First-principles data

Compound & Space group & System & Theory & Remark & Result & measured \\
\hline
Ge₂O₆TiZr & I4mm & external pressure of 10 GPa & DFT (PBEsol) & - & lattice constant a 5.363 Å; lattice constant c 8.297 Å; density 5.293 g/cm³; mean distance to the nearest neighbour 1.933 Å; shortest distance from Ti to its first shell of neighbours 1.746 Å; longest distance from Ti to its first shell of neighbours 1.746 Å & - \\
CFePd₃Sr & Pnma & - & DFT (PBE) & - & lattice constant a 6.146 Å; lattice constant b 5.693 Å; lattice constant c 11.28 Å & - \\
MoNbSi₈Ti₂Zr₄ & Cm & -0.8% axial strain in the [010] direction & DFT (PBE) & - & lattice constant a 10.34 Å; lattice constant b 7.418 Å; lattice constant c 8.517 Å; density 5.572 g/cm³; mean distance to the nearest neighbour 2.535 Å; shortest distance from Mo to its first shell of neighbours 2.649 Å & - \\
LuNbO₄ & P-4m2 & external pressure of 12 GPa & DFT (r2SCAN) & - & lattice constant a 3.501 Å; lattice constant c 5.192 Å; density 8.660 g/cm³; mean distance to the nearest neighbour 2.062 Å; shortest distance from Nb to its first shell of neighbours 2.001 Å; longest distance from Nb to its first shell of neighbours 2.001 Å & - \\
AuAg2In & P3m1 & -2.4% biaxial strain in the (11-20) plane & DFT (PBE) & - & lattice constant a 3.065 Å; lattice constant c 9.203 Å; density 11.34 g/cm³; mean distance to the nearest neighbour 2.885 Å; shortest distance from In to its first shell of neighbours 2.922 Å; longest distance from In to its first shell of neighbours 3.219 Å & - \\
In5P2As2Sb & Imm2 & +3% biaxial strain in the (001) plane & DFT (PBE) & - & lattice constant a 4.504 Å; lattice constant b 22.57 Å; lattice constant c 5.964 Å; density 4.971 g/cm³; mean distance to the nearest neighbour 2.659 Å; shortest distance from P to its first shell of neighbours 2.603 Å & - \\
ScNbZr2F6 & Amm2 & - & rVV10 & doubtful: the cell's symmetry or starting geometry may have kept it from a lower structure & lattice constant a 5.629 Å; lattice constant b 3.150 Å; lattice constant c 17.81 Å; density 4.567 g/cm³; mean distance to the nearest neighbour 2.199 Å; shortest distance from Zr to its first shell of neighbours 2.122 Å & - \\
NaCdSb & Pnma & +1.6% biaxial strain in the (001) plane & DFT (PBEsol) & - & lattice constant a 8.054 Å; lattice constant b 4.811 Å; lattice constant c 8.311 Å; density 5.304 g/cm³; mean distance to the nearest neighbour 2.977 Å; shortest distance from Cd to its first shell of neighbours 2.854 Å & - \\
K₂NbO₆Ta & Amm2 & -1.5% biaxial strain parallel to (001) & DFT (PBEsol) & - & lattice constant a 3.922 Å; lattice constant b 7.845 Å; lattice constant c 8.157 Å; density 5.929 g/cm³; mean distance to the nearest neighbour 2.091 Å; shortest distance from Nb to its first shell of neighbours 1.878 Å & - \\
ordered In₀.₇₅Ga₀.₂₅N & P3m1 & +0.8% axial strain in the [0001] direction & DFT (PBE) & - & lattice constant a 3.486 Å; lattice constant c 11.46 Å; density 6.473 g/cm³; mean distance to the nearest neighbour 2.101 Å; shortest distance from N to its first shell of neighbours 1.958 Å; longest distance from N to its first shell of neighbours 2.212 Å & - \\
IrO₈Ru₃ & Cmmm & +2% biaxial strain parallel to (010) & DFT (r2SCAN) & - & lattice constant a 6.282 Å; lattice constant b 6.474 Å; lattice constant c 6.389 Å; density 7.968 g/cm³; mean distance to the nearest neighbour 1.960 Å; shortest distance from O to its first shell of neighbours 1.930 Å & - \\
ordered GaAs₀.₇₅Sb₀.₂₅ & Pmm2 & - & DFT (r2SCAN) & - & lattice constant a 4.092 Å; lattice constant b 8.188 Å; lattice constant c 5.778 Å; density 5.363 g/cm³; mean distance to the nearest neighbour 2.479 Å & - \\
FeS₄Sb₂ & Pnma & external pressure of 3 GPa & DFT (r2SCAN) & doubtful & lattice constant a 11.07 Å; lattice constant b 3.618 Å; lattice constant c 13.46 Å; density 5.270 g/cm³; mean distance to the nearest neighbour 2.347 Å & FeS4Sb2 (Pnma): a = 11.423, b = 3.765, c = 14.174 Å (diffraction, on the paper's own axes); FeS4Sb2 (berthierite, Pnma) at ambient pressure: density 4.6 g/cm³ \\
ordered InP₀.₁₂₅As₀.₈₇₅ & I-42m & -0.75% biaxial strain parallel to (110) & DFT (PBEsol) & - & lattice constant a 6.060 Å; lattice constant c 24.04 Å; density 5.546 g/cm³; mean distance to the nearest neighbour 2.601 Å; shortest distance from As to its first shell of neighbours 2.619 Å; longest distance from As to its first shell of neighbours 2.636 Å & - \\
ordered NbSe₁.₅S₀.₅ & - & two-dimensional structure & DFT (PBEsol) & - & lattice constant a 3.391 Å; lattice constant b 5.880 Å; mean distance to the nearest neighbour 2.513 Å; height between the outermost atoms 3.399 Å; shortest distance from Se to its first shell of neighbours 2.583 Å; longest distance from Se to its first shell of neighbours 2.606 Å & - \\
CuMgO₆Zn₄ & P3m1 & external pressure of 8 GPa & DFT (PBE) & - & lattice constant a 3.223 Å; lattice constant c 15.48 Å; density 5.313 g/cm³; mean distance to the nearest neighbour 1.954 Å; shortest distance from Mg to its first shell of neighbours 1.941 Å; longest distance from Mg to its first shell of neighbours 1.962 Å & - \\